Simulation summary

| compound | space group | system | theory | remark | result | expt. |
|---|---|---|---|---|---|---|
| AgP2 | P21/c | +3% shear strain between [001] and [010] | PBE0 | - | computed bandgap 1.97 eV | - |
| pyrite-type magnesium ditelluride | - | +3% biaxial strain in the (111) plane | r2SCAN | - | E_strain 13.22 meV/atom; mean in-plane normal stress in the tension-positive convention 2.293 GPa | - |
| Pt2MnGa | Fm-3m | - | CHGNet 0.3.0 (machine-learned potential) | - | cell volume per atom 15.1 Å^3/atom | - |
| ScAlO3 | R-3c | at 15 GPa | PBEsol | - | volume strain εV -6.315 % | - |
| rhombohedral VZrCN | R3m | - | PET-OMAD-S (machine-learned potential) | without LO-TO splitting | highest-frequency Γ mode without LO–TO splitting 637 1/cm | - |
| BiSbSe₃ | - | atomically thin sheet | HSE06 | - | computed bandgap 1.10 eV | - |
| monoclinic K₄NaCl₅ | C2/m | +1% biaxial strain in the (001) plane | HSE06@PBE | - | computed direct band gap 6.221 eV | - |
| tetragonal SnSi₃Ge₄ | I4̄2m | - | GFN1-xTB (tight binding) | without LO-TO splitting | highest-frequency Γ mode without LO–TO splitting 353 1/cm | - |
| monoclinic Nb₂TiMoO₈ | Cm | - | HSE06+D3(BJ)-ATM | not the ground state | computed bandgap 0.00 eV | - |
| monoclinic AlBN₂ | Cm | +1% biaxial strain in the (001) plane | r²SCAN+rVV10 | - | electron effective mass m* 0.76 m_e | - |
| cubic Sr₂CoWS₆ | Fm3̄m | at 4 GPa | PBE | - | maximum site-projected spin moment 0.938 Bohr magnetons | - |
| forsterite (Mg2SiO4) | Pnma | +1.5% uniaxial strain along [100] | HSE06@PBE | - | computed bandgap 6.70 eV | unstrained Mg2SiO4 (forsterite, Pnma): band gap = 8.8 eV |
| monoclinic Pt₃CoGeSi₃ | Pm | on the lattice of Pt3PdGeSi3 | r2SCAN | - | density of electronic states g(E) within roughly 0.2 eV on either side of the Fermi level 0.296 states/eV per atom | - |
| orthorhombic hafnium orthosilicate | Ima2 | - | HSE06@PBE | - | computed bandgap 6.08 eV | HfSiO4 (amorphous): band gap = 6.0 eV |
| orthorhombic ZrV₂TaSi₈ | C222 | - | PET-OMat-S (machine-learned potential) | without LO-TO splitting | highest-frequency Γ mode without LO–TO splitting 449 1/cm | - |
| L12 AuCu₃ | Pm3̄m | - | PBE | - | cell volume per atom 13.5 Å^3/atom | volume = 13.08 Å³/atom (diffraction) |